1. cubic hafnium sulfide (HfS2) (Fd-3m): evGW0 calculated E_gap 1.87 eV [experiment: HfS2 (P-3m1): band gap = 1.96 eV (n-type)]
2. double perovskite Ba2YNbO6: HSE06 hybrid DFT calculated E_gap 4.55 eV [experiment: band gap = 3.8 eV (powder, diffuse reflectance)]
3. hexagonal calcium aluminum phosphide (Ca3AlP3) (P63/m): HSE06 hybrid DFT calculated E_gap 2.00 eV
4. cubic lead tantalum fluoride (Pb2TaF9) (P213): HSE06 hybrid DFT calculated E_gap 5.28 eV
5. orthorhombic CsBe2Al2SbTe4 (C222): HSE06+D3 calculated E_gap 0.00 eV
6. hexagonal Cs2Ni3C14Bi4 (P6/m): HSE06 hybrid DFT calculated E_gap 0.00 eV
7. monoclinic K4O(SO4) (P21/m): HSE06 hybrid DFT calculated E_gap 2.96 eV
8. Li2BiSbSe4 (R-3m): HSE06 with spin-orbit coupling calculated E_gap 0.77 eV
9. orthorhombic Li2SiTeSe2 (Cmc21): HSE06 hybrid DFT calculated E_gap 2.83 eV
10. rhombohedral praseodymium aluminum oxide (PrAlO3) (R-3c): HSE06 hybrid DFT (remark: 4f levels left out) calculated E_gap 5.49 eV
11. rhombohedral calcium lanthanum tin oxide (CaLa2SnO6) (R-3): HSE06 hybrid DFT calculated E_gap 5.78 eV
12. monoclinic bismuth telluride (Bi16Te23) (C2/m): DFT (PBEsol) calculated E_gap 0.00 eV
13. monoclinic hafnium titanium oxide (Hf2TiO6) (Cc): HSE06 hybrid DFT calculated E_gap 4.92 eV
14. triclinic CaFe4(AsO4)2(SO4)4 (P-1): HSE06 hybrid DFT calculated E_gap 3.77 eV
15. Ir10Au22Be15 (P2/m): r2SCAN meta-GGA calculated E_gap 0.00 eV
16. monoclinic EuIn2Ga8HfF36 (C2): HSE06 hybrid DFT calculated E_gap 0.00 eV